| Formula | Space group | Case | experiment | Functional | Remark | Result |
|---|---|---|---|---|---|---|
| hexagonal InGaO$_{3}$ | P6$_{3}$/mmc, no. 194 | neutral antisite Ga on the In sublattice, 30 atoms per supercell, pure elements as reference | - | MACE-MPA-0 (machine-learned potential) | - | defect formation energy -0.21 eV |
| hexagonal CdS | - | - | a = 4.16, c = 6.76 Å (wurtzite, 300 K), density 4.87 g/cm³ | r²SCAN | - | a-axis lattice constant 4.168 Å; c-axis lattice parameter 6.773 Å; volumetric mass density 4.710 g/cm³; average nearest-neighbor distance ⟨d$_{NN}$⟩ 2.547 Å; shortest interatomic distance 2.547 Å |
| Hf$_{3}$C$_{2}$N | I4/mmm, no. 139 | (001) surface, 6.9 Å thick film | - | PBEsol | - | average nearest-neighbor distance ⟨d$_{NN}$⟩ 2.232 Å; slab thickness d between the centres of the outermost atoms 4.574 Å; shortest interatomic distance 2.177 Å |
| In$_{4}$AlAs$_{5}$ | Cm, no. 8 | (010) surface, 6.5 Å thick film | - | HSE06 | - | calculated E$_{g}$^dir 1.438 eV |
| YScAs$_{2}$ | P4/mmm, no. 123 | - | - | PBEsol | - | a-axis lattice constant 3.961 Å; c-axis lattice parameter 5.594 Å; volumetric mass density 5.367 g/cm³; average nearest-neighbor distance ⟨d$_{NN}$⟩ 2.797 Å; shortest interatomic distance 2.797 Å |
| AgP$_{2}$SbSe$_{6}$ | C2, no. 5 | isolated sheet, 1-layer slab | - | r2SCAN+D3(BJ) | - | CBM depth below vacuum 3.97 eV |
| Ca$_{2}$MnFeSi$_{2}$ | P$\bar{4}$m2, no. 115 | - | - | PBEsol | - | a-axis lattice constant 3.873 Å; c-axis lattice parameter 7.492 Å |
| Hf$_{2}$TiC$_{3}$ | P$\bar{3}$m1, no. 164 | - | - | PBEsol | - | bulk elastic modulus 262 GPa |
| tsumoite (BiTe) | - | As incorporated on the Bi sublattice (site 1 of 3), site fraction 1/18 | - | HSE06@PBE | - | calculated energy of the lowest unoccupied state relative to the highest occupied state 0.114 eV |
| In$_{2}$TeSe | P6$_{3}$mc, no. 186 | Sn incorporated on the In sublattice (next to 1 In and 3 Te), site fraction 1/16 | - | rev-vdW-DF2 | - | substitutional energy 0.66 eV |
| MgZnSe$_{2}$ | R3m, no. 160 | Ag incorporated on the Zn sublattice, site fraction 1/7 | - | SevenNet-0 (machine-learned potential) | - | substitutional energy 1.43 eV |
| β-AlGaO$_{3}$ | - | - | - | PBE | - | volume 9.8 A^3/atom |
| β-SbO$_{2}$ | C2/c, no. 15 | - | a = 12.057, b = 4.835, c = 5.384 Å (single crystal, single-crystal X-ray diffraction, on the paper's own axes); SbO2 (cervantite, Pna21): density 6.64 g/cm³ | PBEsol | - | a-axis lattice constant 12.09 Å; b lattice parameter 4.881 Å; c-axis lattice parameter 5.412 Å; volumetric mass density 6.621 g/cm³; average nearest-neighbor distance ⟨d$_{NN}$⟩ 2.012 Å; conventional unit cell angle β 104.9 degrees |
| MgZn$_{2}$O$_{3}$ | C2, no. 5 | (100) surface, 9.7 Å thick film | - | PBEsol | - | γ$_{surf}$ 1.22 J m⁻² |
| HgMnO$_{3}$ | Pm$\bar{3}$m, no. 221 | neutral antisite Hg on the Mn sublattice, simulation box of 40 atoms | - | PBE | - | mean radial displacement of the defect's first coordination shell (positive outward) 0.160 Å; maximum host-atom displacement Δr$_{max}$ 0.160 Å |
| HfSi$_{4}$C$_{5}$ | I$\bar{4}$, no. 82 | (100) surface, 14.1 Å thick film | - | PBEsol | - | CBM depth below vacuum 4.99 eV |
| K$_{2}$PdAs$_{2}$ | Cmcm, no. 63 | (100) surface, 13.2 Å thick film | - | r²SCAN | - | calculated bandgap 0.51 eV |
| theta-CuGa$_{2}$ | - | (001) surface, 17.3 Å thick film | - | PBEsol | - | calculated bandgap 0.00 eV |
| alpha-PbO2-type SnO2 | Pbcn | (001) surface, 10.5 Å film | - | r²SCAN | - | γ$_{surf}$ 1.73 J m⁻² |
| AuCu3-type YSn$_{3}$ | Pm$\bar{3}$m, no. 221 | neutral antisite Y on the Sn sublattice, yttrium-rich, 32 atoms/cell | - | PBEsol | doubtful | defect formation energy -1.33 eV |
| Al$_{2}$O$_{3}$ | R$\bar{3}$, no. 148 | (11$\bar{2}$0) surface, 4.8 Å thick film | Al2O3 (phase not stated): electron affinity 1.92 eV | r2SCAN+D4 | - | CBM depth below vacuum 3.10 eV |
| Re | P6$_{3}$/mmc, no. 194 | (10$\bar{1}$1) surface, 8.7 Å thick film | - | MACE-MPA-0 (machine-learned potential) | - | γ$_{surf}$ 3.10 J m⁻² |
| InTaS2Se2 | P21/c | - | - | revPBE | doubtful: the average over energy may be far from the value at the Fermi level itself, and can even change the other way | density of states within about 0.4 eV of the Fermi energy 0.326 states/eV per atom |
| Sn3ZnO4 | I4mm | sheet, 1 layer | - | PBE0@PBE | - | calculated bandgap 4.24 eV |